Q: What does DFT (PBEsol) give for Sn3Pb2Si3 (P3m1) (+0.5% biaxial strain in the (10-10) plane) (remark: without LO-TO splitting)?
A: The highest optical phonon frequency at Γ is 312 cm-1.

Task: estimate the Stillinger-Weber (force field) result for metacinnabar (HgS) ((001) biaxial strain, ε = +2%) (remark: without LO-TO splitting).
Answer: highest optical phonon frequency at Γ 345 cm-1
Experiment gives HgS (F-43m) a highest zone-centre phonon of 177 cm⁻¹ (film, optical spectra).